DFT results

| Compound | Symmetry | Case | Functional | Remark | Result | experimental value |
|---|---|---|---|---|---|---|
| chalcopyrite CdSnP2 | - | Te_{P} defect, 1 out of 16 | DFT (r2SCAN) | - | computed widest gap near the Fermi level 0.641 eV; computed gap between filled and empty levels 0.000 eV | undoped CdSnP2 (I-42d): band gap = 1.2 eV |
| InGa2Al2P5 | I-4m2, tetragonal | Se_{P} defect (next to 2 Ga and 2 In), 20% Se substitution | hybrid DFT (HSE06) | - | computed widest gap near the Fermi level 1.691 eV; computed gap between filled and empty levels 0.000 eV | - |
| Ba2SrNBi | P2/m, monoclinic | Ge_{Bi} defect, 1 out of 6 | PBE0 | doubtful | computed widest gap near the Fermi level 0.493 eV; computed gap between filled and empty levels 0.493 eV | - |
| SnPtO4 | P2/m | - | DFT (PBEsol) | - | computed widest gap near the Fermi level 0.449 eV; computed gap between filled and empty levels 0.449 eV | - |
| Na2LiIrCl6 | R3, rhombohedral | - | hybrid DFT (HSE06) | - | computed widest gap near the Fermi level 3.869 eV; computed gap between filled and empty levels 3.869 eV | - |
| ordered Sn0.1875Si0.8125 | Pm, monoclinic | - | hybrid DFT (HSE06) | - | computed widest gap near the Fermi level 0.475 eV; computed gap between filled and empty levels 0.475 eV | - |
| Ba3SrNb2O9 | P-3m1 | - | HSE12s | - | computed widest gap near the Fermi level 4.825 eV; computed gap between filled and empty levels 4.825 eV | - |
| NaLi2AcP2 | P-3m1, trigonal | Li_{Na}^0 defect, supercell of 54 atoms | hybrid DFT (HSE06) | - | computed widest gap near the Fermi level 1.473 eV; computed gap between filled and empty levels 1.473 eV | - |
| Zn8S3Se3Te2 | P3m1, trigonal | Se_{Te}^0 defect (site 1 of 2), supercell of 48 atoms | hybrid DFT (HSE06) | - | computed widest gap near the Fermi level 1.272 eV; computed gap between filled and empty levels 1.272 eV | - |
| SrAs | P-6m2, hexagonal | Pb_{As} defect, 4.17% Pb substitution | DFT (r2SCAN) | - | computed widest gap near the Fermi level 0.335 eV; computed gap between filled and empty levels 0.000 eV | - |
| NaCrSe2 | P-3m1, trigonal | Se_{i}^0 defect, supercell of 36 atoms | r²SCAN+rVV10 | - | computed widest gap near the Fermi level 0.953 eV; computed gap between filled and empty levels 0.953 eV | - |
| zircon-type ScVO4 | - | Sb_{Sc} defect, 1 out of 6 | EV93 | - | computed widest gap near the Fermi level 1.706 eV; computed gap between filled and empty levels 1.706 eV | undoped ScVO4 (I41/amd): optical gap = 3.49 eV (77 K, lowest band of the luminescence excitation spectrum) |
| Al8P2As3Sb3 | Cm, monoclinic | - | DFT (PBEsol) | - | computed widest gap near the Fermi level 0.737 eV; computed gap between filled and empty levels 0.737 eV | - |
| MgPb3Sn2Te6 | P-1, triclinic | V_{Te}^0 defect (next to 2 Mg, 3 Pb and 1 Sn), supercell of 36 atoms | hybrid DFT (HSE06) | - | computed widest gap near the Fermi level 0.948 eV; computed gap between filled and empty levels 0.948 eV | - |
| KGeTaS5 | P-1, triclinic | Zr_{Ta} defect, 1 out of 6 | hybrid DFT (HSE06) | - | computed widest gap near the Fermi level 1.800 eV; computed gap between filled and empty levels 0.000 eV | - |
| 2H-ScCuO2 | P6_3/mmc, hexagonal | substitutional vanadium on the copper site, 5.56% V substitution | hybrid DFT (HSE06) | doubtful | computed widest gap near the Fermi level 1.590 eV | undoped ScCuO2 (phase not stated): optical gap = 3.3 eV |
| Cd5Zn3Se8 | P3m1 | neutral Cd-on-Zn antisite (site 3 of 3), 48-atom cell | hybrid DFT (HSE06) | - | computed widest gap near the Fermi level 1.644 eV; computed gap between filled and empty levels 1.644 eV | - |
| Li2CuAsS4 | I-42m | - | DFT (PBEsol) | - | computed widest gap near the Fermi level 0.859 eV; computed gap between filled and empty levels 0.859 eV | - |
| tavorite LiFeSO4F | P-1, triclinic | Te_{S} defect, 1 out of 4 | HISS | doubtful | computed widest gap near the Fermi level 2.236 eV | - |
| ZrI2Cl | Amm2, orthorhombic | F_{Cl} defect, 12.5% F substitution | HISS | doubtful | computed widest gap near the Fermi level 1.190 eV; computed gap between filled and empty levels 1.190 eV | - |
| Y5ScN6 | C2/m, monoclinic | In_{Y} defect (site 3 of 3), 1 out of 15 | hybrid DFT (HSE06) | - | computed widest gap near the Fermi level 1.302 eV; computed gap between filled and empty levels 1.302 eV | - |
| Ba2HfS4 | P2_1/m, monoclinic | - | r²SCAN-L | - | computed widest gap near the Fermi level 2.784 eV; computed gap between filled and empty levels 2.784 eV | - |
| pyrite-type SnO2 | Pa-3, cubic | - | B3LYP | - | computed widest gap near the Fermi level 2.562 eV; computed gap between filled and empty levels 2.562 eV | SnO2 (rutile, P42/mnm): band gap = 3.6 eV (single crystal) |
| alpha-Cs2CdI4 | - | V_{I}^0 defect (3-fold site), supercell of 28 atoms | hybrid DFT (HSE06) | - | computed widest gap near the Fermi level 1.763 eV; computed gap between filled and empty levels 1.286 eV; net spin moment of the cell 1 μB; largest spin moment on one atom 0.230 μB | - |